crystal & symmetry & system & method & remark & result & experimental value \\
\hline
Bi$_2$SSb$_2$Te$_5$ & No. 160 & +2% uniaxial strain along [11-20] & rev-vdW-DF2 & doubtful: the gap is so narrow that the bands may be inverted & electron effective mass 0.16 electron masses & - \\
AlPRb & No. 12 & +0.8% uniaxial strain along [010] & PET-OMAD-S (machine-learned potential) & - & energy relative to the unstrained cell 0.260 meV/atom; uniaxial stress, positive in tension 0.443 GPa & - \\
As$_2$O$_7$Zn$_2$ & No. 2 & - & MACE-MPA-0 (machine-learned potential) & - & volume 12.6 Å³ per atom & As2O7Zn2 (C2/c): volume = 12.13 Å³/atom (240 K, diffraction) \\
CoNiCl6 & P-31m & - & rev-vdW-DF2+SOC & - & largest spin moment on one atom 0.734 μB; largest orbital moment on one atom, in size 0.058 μB & - \\
Zr2TiMg3 & P4/mmm & - & SevenNet-l3i5 (machine-learned potential) & doubtful: it relaxed to a cell whose proportions differ from the given one's by over 8% & elastic constant C11 72.13 GPa; elastic constant C12 84.01 GPa; elastic constant C13 67.82 GPa; elastic constant C33 90.57 GPa; elastic constant C44 48.63 GPa & - \\
Al$_7$CoCu$_6$ & No. 10 & -1.5% biaxial strain in the (001) plane & DFT (PBEsol) & - & volume 12.5 Å³ per atom & - \\
L12 PdCu3 & Pm-3m & +1.5% uniaxial strain along [110] & r2SCAN meta-GGA & - & volume 12.5 Å³ per atom & unstrained PdCu3 (Pm-3m): volume = 12.56 Å³/atom (diffraction) \\
fcc Ni & - & +0.5% biaxial strain in the (110) plane & PBEsol+SOC & - & calculated band gap 0.00 eV & unstrained Ni (Fm-3m): band gap = 0 eV (a metal, no gap) \\